Calculated properties

DFT (PBE) run on CrBaF4 [#140] finished: atomic volume = 17 Å^3/atom
DFT (r2SCAN) run on Sc2PtCaO5 [#63] finished: formation energy from the elements = -2.7 eV per atom
DFT (r2SCAN) run on ThAl2 [Fd-3m] finished: B_0 = 86 GPa
hybrid DFT (HSE06) run on Cs2La3Bi3F20 [Fmm2] finished: calculated bandgap energy = 6.5 eV
optB86b-vdW run on SbCl5·H2O [#1] finished: calculated density = 2.58 g/cm³, energy relative to competing phases = 104 meV per atom
DFT (r2SCAN) run on LiYRh4B4 [F222] finished: atomic volume = 14 Å^3/atom
DFT (r2SCAN) run on delafossite CuYO2 [#166] finished: calculated density = 5.00 g/cm³, energy relative to competing phases = 18 meV per atom, E_coh = 6.02 eV per atom
DFT (PBE) run on AlB2-type CrB2 [P6/mmm] finished: magnetization M = 0.0 Bohr magnetons per atom
DFT (r2SCAN) run on Rb3BP2 [C2/c] finished: formation energy from the elements = -0.5 eV per atom
DFT (r2SCAN) run on La2SbAs [I41/amd] finished: formation energy from the elements = -1.7 eV per atom
DFT (r2SCAN) run on Al7Mg3Ce2C8 [#156] finished: atomic volume = 13 Å^3/atom
r²SCAN+rVV10 run on SrS2O7 [#31] finished: magnetization M = 0.0 Bohr magnetons per atom
DFT (r2SCAN) run on PdCs2F5 [#123] finished: maximum local magnetic moment = 0.43 Bohr magnetons, μ_0M_s = 0.00 T, ferromagnetic stabilization energy relative to the lowest competing magnetic order = -50 meV per magnetic atom
DFT (r2SCAN) run on Li2B11C3 [#6] finished: magnetization M = 0.0 Bohr magnetons per atom
DFT (PBEsol) run on Mo6PbS8 [#148], compare: mixture finished: V_PBEsol = 18.17 Å^3/atom, formation energy calculated with the PBEsol functional = -0.755 eV per atom, largest atomic magnetic moment calculated with the PBEsol functional = 0.00 Bohr magnetons; vs observed: volume 18.63 Å³/atom (diffraction)
DFT (r2SCAN) run on La3SiCl3 [#221], spin polarisation off finished: rigidity modulus = 29.8 GPa, Young's modulus = 75.3 GPa
DFT (PBE) run on ZnSr2F6 [#139] finished: atomic volume = 14 Å^3/atom
DFT (PBE) run on Nd2SiO4S [#13] finished: atomic volume = 16 Å^3/atom
DFT (PBE) run on Cr5Co3O12 [#146] finished: calculated density = 5.58 g/cm³, energy relative to competing phases = 29 meV per atom, E_coh = 5.26 eV per atom
DFT (r2SCAN) run on Ir2LaB3 [#191] finished: calculated density = 11.34 g/cm³, energy relative to competing phases = 707 meV per atom, E_coh = 6.17 eV per atom, DOS(E_F) = 0.52 per eV per atom
DFT (r2SCAN) run on YNb4N5 [R-3m] finished: calculated density = 7.80 g/cm³, energy relative to competing phases = 50 meV per atom, E_coh = 6.79 eV per atom, DOS(E_F) = 0.09 per eV per atom
DFT (PBE) run on Bi4Ho3Li3 [#220] (remark: 4f moments left out) finished: magnetization M = 0.0 Bohr magnetons per atom
hybrid DFT (HSE06) run on RuAlO4 [#109] finished: maximum local magnetic moment = 1.52 Bohr magnetons, μ_0M_s = 0.00 T
hybrid DFT (HSE06) run on Cs2AgBiI6 [Fm-3m] finished: calculated bandgap energy = 1.5 eV
DFT (r2SCAN) run on MoMgLi7O6F3 [#149] finished: calculated density = 3.43 g/cm³, energy relative to competing phases = 18 meV per atom, E_coh = 4.75 eV per atom
DFT (r2SCAN) run on ZnKH3 [#221] finished: atomic volume = 11 Å^3/atom
hybrid DFT (HSE06) run on Li4H7N3 [#1] finished: atomic volume = 8 Å^3/atom
DFT (r2SCAN) run on MnLa2K2Te5 [#8] finished: atomic volume = 37 Å^3/atom
DFT (PBE) run on VNaF3 [#62] finished: magnetization M = 0.0 Bohr magnetons per atom
r²SCAN+U run on BaSmFe2O5 [P4/mmm] (remark: 4f moments left out) finished: maximum local magnetic moment = 3.69 Bohr magnetons, μ_0M_s = 0.00 T, ferromagnetic stabilization energy relative to the lowest competing magnetic order = -123 meV per magnetic atom
DFT (r2SCAN) run on BaPd(CO3)2 [R-3] finished: formation energy from the elements = -1.7 eV per atom
DFT (r2SCAN) run on UNi2O6 [#149] finished: atomic volume = 11 Å^3/atom